Task: estimate the vdW-DF3-opt2 result for Sn4Ni3 (C2/m, #12).
Answer: length of lattice vector a 12.234 Å, cell parameter along the b axis 4.057 Å, unit-cell edge length c 5.237 Å and unit-cell angle β 104.89 °
When it is measured, a = 12.214, b = 4.06, c = 5.219 Å (diffraction, on the paper's own axes).

Q: What does RPBE give for CaMgSi (Pnma)?
A: The length of lattice vector a is 7.555 Å, the cell parameter along the b axis is 4.471 Å and the unit-cell edge length c is 8.412 Å.
Experiment gives it a = 7.482, b = 4.432, c = 8.313 Å (on the paper's own axes).

Q: What does r2SCAN0 give for FeB-type TiSi (Pnma)?
A: The length of lattice vector a is 6.438 Å, the cell parameter along the b axis is 3.614 Å and the unit-cell edge length c is 4.957 Å.
As measured, it has a = 6.55, b = 3.64, c = 4.99 Å (published cell of synthetic TiSi, on the paper's own axes).

Q: What does AM05 give for Fe4Bi2O9 (Pbam, #55)?
A: The length of lattice vector a is 7.967 Å, the cell parameter along the b axis is 8.451 Å and the unit-cell edge length c is 5.947 Å.
Measurements on it find a = 7.94, b = 8.44, c = 6.01 Å (diffraction, on the paper's own axes).

Task: estimate the BEEF-vdW result for TaMn2 (P63/mmc).
Answer: length of lattice vector a 4.829 Å and unit-cell edge length c 7.953 Å
In the lab, TaMn2 (P63/mmc) shows a = 4.87, c = 7.95 Å (C14).

Task: estimate the vdW-DF3-opt2 result for YbCl2 (Pbca, #61).
Answer: length of lattice vector a 6.610 Å, cell parameter along the b axis 12.868 Å and unit-cell edge length c 6.882 Å
In experiments on it, a = 6.7, b = 13.18, c = 6.96 Å (diffraction, on the paper's own axes).

Task: estimate the revTPSS result for fct PtFe.
Answer: length of lattice vector a 2.692 Å and unit-cell edge length c 3.718 Å
Experiment gives PtFe (P4/mmm) a = 2.719, c = 3.722 Å (CuAu type (L1_0), primitive tetragonal cell, c/a = 1.369).

Q: What does PBE give for LaRu4Sb12 (Im-3)?
A: The length of lattice vector a is 9.392 Å.
When it is measured, a = 9.27 Å (filled skutterudite).

Q: What does optB88-vdW give for A7 Sb?
A: The length of lattice vector a is 4.386 Å and the unit-cell edge length c is 11.555 Å.
Measurements on Sb (R-3m) find a = 4.307, c = 11.273 Å (trigonal).

Q: What does HSE06 give for CaI2 (P-3m1, #164)?
A: The length of lattice vector a is 4.538 Å and the unit-cell edge length c is 7.721 Å.
Experimentally, it has a = 4.48, c = 6.96 Å (diffraction).

Task: estimate the PBEsol result for KYTe2O6 (Pnma, #62).
Answer: length of lattice vector a 13.419 Å, cell parameter along the b axis 6.031 Å and unit-cell edge length c 8.437 Å
When KYTe2O6 (Pnma) is measured, a = 13.563, b = 5.991, c = 8.56 Å (298 K, diffraction, on the paper's own axes).

Task: estimate the r2SCAN result for alpha-MnAs.
Answer: length of lattice vector a 3.751 Å and unit-cell edge length c 5.710 Å
Experimentally, it has a = 3.72, c = 5.71 Å (NiAs type (B8)).

Task: estimate the RPBE result for VHoO4 (I4_1/amd, #141).
Answer: length of lattice vector a 7.242 Å and unit-cell edge length c 6.338 Å
In experiments on it, a = 7.121, c = 6.293 Å.

Q: What does vdW-DF3-opt2 give for YB4 (P4/mbm, #127)?
A: The length of lattice vector a is 7.078 Å and the unit-cell edge length c is 4.004 Å.
When it is measured, a = 7.086, c = 4.012 Å (tetragonal).

Task: estimate the MS2 result for Li2Mo2O11Se2 (Pmn2_1, #31).
Answer: length of lattice vector a 8.288 Å, cell parameter along the b axis 16.708 Å and unit-cell edge length c 19.289 Å

Task: estimate the LDA result for half-Heusler ZnLiN.
Answer: length of lattice vector a 4.784 Å
As measured, it has a = 4.877 Å (C1_b, ordered).

Task: estimate the revTPSS result for antiperovskite Ni3MgC.
Answer: length of lattice vector a 3.776 Å
In experiments on Ni3MgC (Pm-3m), a = 3.806 Å (cubic antiperovskite, powder).

Task: estimate the HSE06+D3 result for FeSb2O4 (P4_2/mbc, #135) (remark: D3 may have made this false).
Answer: length of lattice vector a 8.554 Å and unit-cell edge length c 5.856 Å
In the lab, it shows a = 8.61, c = 5.93 Å (schafarzikite).

Q: What does HSE06 give for chalcopyrite SnCdAs2?
A: The length of lattice vector a is 6.163 Å and the unit-cell edge length c is 11.995 Å.
Measurements on it find a = 6.092 Å (chalcopyrite, X-ray diffraction).

Task: estimate the rev-vdW-DF2 result for Ni2YB2C (I4/mmm, #139).
Answer: length of lattice vector a 3.531 Å and unit-cell edge length c 10.362 Å
As measured, it has a = 3.529, c = 10.538 Å (300 K).

Task: estimate the RPBE result for beryl (Al2Be3Si6O18).
Answer: length of lattice vector a 9.373 Å and unit-cell edge length c 9.323 Å
When it is measured, a = 9.21, c = 9.2 Å (beryl).

Q: What does PBE0 give for Ru3Ba4O10 (Cmce, #64)?
A: The length of lattice vector a is 5.775 Å, the cell parameter along the b axis is 13.218 Å and the unit-cell edge length c is 13.055 Å.
Measurements on it find a = 5.776, b = 13.271, c = 13.083 Å (single crystal, 295 K, single-crystal X-ray diffraction, on the paper's own axes).

Q: What does PBE0 give for CdI2-type TiCl2?
A: The length of lattice vector a is 3.701 Å and the unit-cell edge length c is 6.742 Å.
As measured, TiCl2 (P-3m1) has a = 3.561, c = 5.875 Å.

Task: estimate the revPBE+D3 result for In2BaO4 (P2_1/c, #14).
Answer: length of lattice vector a 10.470 Å, cell parameter along the b axis 5.887 Å, unit-cell edge length c 14.548 Å and unit-cell angle β 109.82 °